First-principles data

In experiments on Ca2Si (Pnma), the formation enthalpy is -168 kJ/mol, or -0.5804 eV/atom (powder, 298 K, Knudsen effusion mass spectrometry and microbalance). Calculations on Ca2Si (P63/mmc) with PBE yield a formation energy of -0.47 eV/atom.